Calculated properties

Experiment gives MnGa2Se4 (I-4) an ordered moment of 4.8 μB (for Mn, neutron powder diffraction at 4.2 and 3 K). When MnGa2Se4 (I-42m) is calculated with DFT (PBE) (remark: not the ground state), the largest local spin magnetic moment μ_spin is 4.206 μB. Experiment gives CuSe2O5 (C2/c) an ordered moment of 0.52 μB (for Cu, at 6 K, by neutron diffraction, on a single crystal). When CuSe2O5 (C2/c) (+0.75% biaxial strain in the (010) plane) is calculated with r2SCAN+D3(BJ) (remark: not the ground state), the largest local spin magnetic moment μ_spin is 0.648 μB, the E(ε) − E(0) is 0.004 meV atom⁻¹ and the average in-plane normal stress (+ tensile, − compressive) is 0.336 GPa. We ran r2SCAN meta-GGA on Ge2V3O8 (P21/c) and found that its largest local spin magnetic moment μ_spin is 2.450 μB. As measured, Mn2CaO4 (orthorhombic, Pbcm) has an ordered moment of 3.6 μB (for Mn, 4.2 K). When Mn2CaO4 (C2/c) is calculated with revPBE, the largest local spin magnetic moment μ_spin is 3.072 μB. When pyrochlore Mn2Lu2O7 is calculated with r2SCAN meta-GGA, the largest local spin magnetic moment μ_spin is 2.960 μB. When WV3Hf9As (P63/mmc) is calculated with DFT (PBE), the largest local spin magnetic moment μ_spin is 0.000 μB. We ran PBE+U on LiFe3F7 (C2/c) and found that its largest local spin magnetic moment μ_spin is 3.790 μB. We ran optB86b-vdW+U on TaVO4 (P-4m2) (on the lattice of LuTaO4) and found that its largest local spin magnetic moment μ_spin is 1.903 μB. When a 2D form of Bi2MnS4 (+1% biaxial strain in its plane) is calculated with WC, the largest local spin magnetic moment μ_spin is 4.242 μB. When NiNa2GeO4 (Pc) is calculated with PBE+U, the largest local spin magnetic moment μ_spin is 1.800 μB. We ran HSE06 hybrid DFT on VBiPb2O6 (P4/mmm) (remark: not the ground state) and found that its largest local spin magnetic moment μ_spin is 0.773 μB. We ran PBE+U on Ir2YEuAs4 (Immm) and found that its largest local spin magnetic moment μ_spin is 6.680 μB. When VAg5MgO6 (P-31c) is calculated with r2SCAN meta-GGA, the largest local spin magnetic moment μ_spin is 0.000 μB. When GeCr2SiSe6 (R3) is calculated with r2SCAN+rVV10, the largest local spin magnetic moment μ_spin is 2.964 μB. Experimentally, unstrained YCrO3 (orthorhombic perovskite, Pnma) has an ordered moment of 3 μB (for Cr, neutron diffraction). We ran PBE+U on YCrO3 (Pnma) (+1.2% shear strain between [100] and [001]) (remark: not the ground state) and found that its largest local spin magnetic moment μ_spin is 2.914 μB. When Mn2PCl (R3m) is calculated with r2SCAN meta-GGA, the largest local spin magnetic moment μ_spin is 4.059 μB. When MnMgSiO4 olivine is calculated with r2SCAN meta-GGA, the largest local spin magnetic moment μ_spin is 4.570 μB. We ran HSEsol on cubic FeBaO3 and found that its largest local spin magnetic moment μ_spin is 3.690 μB. When AlV2O4 (I41/amd) (-1.5% biaxial strain in the (001) plane) is calculated with DFT-LDA, the largest local spin magnetic moment μ_spin is 2.128 μB. We ran r2SCAN meta-GGA on LiTi2Ni6O13 (R-3) and found that its largest local spin magnetic moment μ_spin is 1.160 μB. We ran PBE+U on MnHg2As2O9 (I4cm) and found that its largest local spin magnetic moment μ_spin is 2.820 μB. When GdOBr (P4/nmm) is calculated with PBE+D3(BJ), the largest local spin magnetic moment μ_spin is 6.770 μB. In the lab, Al2Er (Fd-3m) shows an ordered moment of 8.3 μB (for Er, neutron powder diffraction). We ran DFT (PBEsol) on cubic Laves phase Al2Er and found that its largest local spin magnetic moment μ_spin is 2.482 μB. We ran DFT (PBE) on Fe4Mg7Li5 (R3m) and found that its largest local spin magnetic moment μ_spin is 2.630 μB. We ran WC on FeBi2ScO6 (R3) and found that its largest local spin magnetic moment μ_spin is 3.900 μB. We ran LDA+U on FeAgK2F6 (Fm-3m) (remark: not the ground state) and found that its largest local spin magnetic moment μ_spin is 4.344 μB. We ran DFT (PBE) on AlMnLa2O6 (P4/mmm) (at 4 GPa) and found that its largest local spin magnetic moment μ_spin is 2.800 μB. In experiments on unstrained MnO2 (P42/mnm), the ordered moment is 2.34 μB (for Mn). We ran HSE06 hybrid DFT on β-MnO2 (-2.4% biaxial strain in the (001) plane) (remark: doubtful: differences from other cells or methods may come from unequal k-meshes, smearings or other settings) and found that its largest local spin magnetic moment μ_spin is 2.484 μB. When AlGd3MgS7 (P63) is calculated with PBE+U, the largest local spin magnetic moment μ_spin is 6.860 μB. When Li2VCrO4 (C2/m) (-1.5% uniaxial strain along [001]) is calculated with DFT (PBE), the largest local spin magnetic moment μ_spin is 2.558 μB, the E(ε) − E(0) is 1.529 meV atom⁻¹ and the applied uniaxial stress (σ > 0 for tension) is -3.248 GPa. When CoI2 (P-3m1) is calculated with HSE06 hybrid DFT (remark: doubtful: the run may have ended in a false, metastable or unconverged electronic or spin state), the largest local spin magnetic moment μ_spin is 1.370 μB. We ran PBE+U on BiMnS2Cl (C2/m) (+3% biaxial strain in the (001) plane) and found that its largest local spin magnetic moment μ_spin is 4.557 μB.